DFT (PBEsol) gives gadolinium ditelluride (GdTe₂) in P4/nmm (+2% [001] uniaxial strain) (remark: doubtful) a density of states within about 0.2 eV of the Fermi energy of 0.974 states/eV per atom. DFT-LDA predicts that intermetallic CrFe₂Ru in I4/mmm has a net spin moment of 0.12 μB per atom. MACE-MPA-0 (machine-learned potential) gives intermetallic Ta₂AgCo₃Ni₂ in Cmmm (remark: without LO-TO splitting) a highest phonon wavenumber at q = 0 (without LO–TO splitting) of 269 1/cm. DFT-LDA gives intermetallic FePb₄ in P4/mcc a net spin moment of 0.34 μB per atom. HSE06 hybrid DFT predicts that intermetallic V₃Ru₂ in C2/m has a density of states within about 0.4 eV of the Fermi energy of 0.617 states/eV per atom. GFN1-xTB (tight binding) predicts that gamma-silicon nitride (+1.5% (111) biaxial strain) has a volume per atom of 9.2 Å3/atom. Experiment gives unstrained Si3N4 (P63/m) a volume of 10.40 Å³/atom (295 K, diffraction). PET-OMat-S (machine-learned potential) gives intermetallic Zr₂HgSn in P4/mmm an isotropic shear modulus μ (Hill approximation) of 33.12 GPa, a VRH-averaged elastic modulus E of 89.47 GPa, an elastic stiffness constant C11 of 148.0 GPa, an elastic stiffness constant C12 of 70.00 GPa, an elastic stiffness constant C13 of 77.77 GPa and an elastic stiffness constant C33 of 151.5 GPa. r2SCAN+D3(BJ) gives In₂B₃N₄As in Imm2 (+4.5% (001) biaxial strain) a d_max from In to its first coordination shell of 2.224 Å and a strain along the (001) plane normal of -2.484 %. DFT (PBEsol) gives YIn₂Hf₃C₅N in P1 a volume per atom of 13.3 Å3/atom. r2SCAN meta-GGA predicts that LaLuCl2Br4 in C2 (remark: doubtful: it includes the strain energy of another functional's geometry) has a formation energy of -2.40 eV atom⁻¹. HSE06 hybrid DFT predicts that LiAgAlInS₄ in I4̄ (applied [001]–[100] shear of +1.5%) has an effective mass of electrons of 0.29 mₑ. LDA+U gives SrAgO2 in P4/mmm a density of states within about 0.2 eV of the Fermi energy of 0.150 states/eV per atom and an average Fermi velocity of 8.411 10⁵ m/s. r2SCAN+rVV10 gives intermetallic Ni₅Al₆ in Immm a volume per atom of 12.4 Å3/atom. r2SCAN meta-GGA gives CsAg₂AuS₂ (cesium silver gold sulfide) in C2/c a D_calc of 5.496 g cm⁻³, an average nearest-neighbour interatomic distance of 2.578 Å, a cell length a of 10.26 Å, a b of 6.022 Å, a c of 11.93 Å and a conventional-cell β of 91.14 deg. optPBE-vdW gives SmFe₂C₂ (samarium iron carbide) in I4/mmm a volume per atom of 12.2 Å3/atom. r2SCAN meta-GGA predicts that Sn₄H₈N₂S₂ in C2/c (+1% (001) biaxial strain) has an effective mass of electrons of 0.68 mₑ. DFT (PBEsol) gives AgAu₃Sb (silver gold antimonide) in C2/c a D_calc of 14.84 g cm⁻³, an average nearest-neighbour interatomic distance of 2.911 Å, a cell length a of 5.085 Å, a b of 14.99 Å, a c of 5.057 Å and a conventional-cell β of 107.7 deg. r2SCAN meta-GGA predicts that Zn₃Si₂GeP₆ in C2 has a formation energy of -0.32 eV atom⁻¹. DFT (PBEsol) gives HgZn4Se2Te3 in R3m a volume per atom of 26.9 Å3/atom. rSCAN gives TiMnPtIn in F-43m (on the lattice of TiMnPtAl) (remark: doubtful) a net spin moment of 0.48 μB per atom. r2SCAN meta-GGA gives Zr₂FeCoNi₂GaAl in Pmm2 a formation energy of -0.46 eV atom⁻¹. DFT-LDA predicts that KLiTlP (potassium lithium thallium phosphide) in R3m has a volume per atom of 24.6 Å3/atom. DFT-LDA gives FeGeAl in I4mm a density of states within about 0.2 eV of the Fermi energy of 0.483 states/eV per atom, an average Fermi velocity of 2.848 10⁵ m/s, a DOS spin polarization near EF of -8.07 %, a largest atomic spin magnetic moment of 0.925 Bohr magnetons, a magnetocrystalline anisotropy energy (positive for an easy axis) of -0.034 meV per atom and a magnetocrystalline anisotropy constant K (K > 0 for an easy axis) of -0.442 MJ/m³. PET-OMat-S (machine-learned potential) predicts that intermetallic RhAgNiAl₅ in P3m1 (under 6 GPa) has a volume per atom of 14.8 Å3/atom. DFT (PBEsol) predicts that intermetallic Fe₅PtPdNi in Amm2 has a cell length a of 3.653 Å, a b of 7.397 Å, a c of 7.232 Å, a D_calc of 10.86 g cm⁻³ and an average nearest-neighbour interatomic distance of 2.563 Å. r2SCAN meta-GGA gives GaAlN2 in Cm (-0.8% biaxial strain in the (001) plane) an effective mass of electrons of 0.26 mₑ. PBEsol+DMFT gives CaCdCu₄O₆ (calcium cadmium copper oxide) in Pmm2 (+0.5% (001) biaxial strain) a max. long-lived d moment (PM state) of 0.835 Bohr magnetons and a max. instantaneous d moment of 0.936 Bohr magnetons. DFT-LDA gives TaMo3 in Immm (+2% uniaxial strain along [001]) a density of states within about 0.2 eV of the Fermi energy of 0.494 states/eV per atom and an average Fermi velocity of 7.216 10⁵ m/s. MS1 gives C₃₀H₁₈ in P2₁/c (under 6 GPa) a calculated band gap of 2.23 eV. DFT-LDA gives In₃CuO (indium copper oxide) in P4/mbm a formation energy of -0.18 eV atom⁻¹. BLYP gives ordered CdS₀.₄Se₀.₄Te₀.₂ in C2/m a density of states within about 0.2 eV of the Fermi energy of 0.131 states/eV per atom. MACE-MPA-0 (machine-learned potential) gives CaGe₂Te₃ in Immm (remark: without LO-TO splitting) a highest phonon wavenumber at q = 0 (without LO–TO splitting) of 194 1/cm.